Crystal, Symmetry, expt., Method, Volume [Å³/atom]
Sr2PbO4, P2_1/c, Sr2PbO4 (Pbam): volume = 15.47 Å³/atom (diffraction), HSE06, 17
Ba3Ag2P4, C2/m, -, r²SCAN, 25
Hg4ZnSeTe4, I-4m2, -, AM05, 32
MnAu5Al, P4/mmm, -, HSE06, 18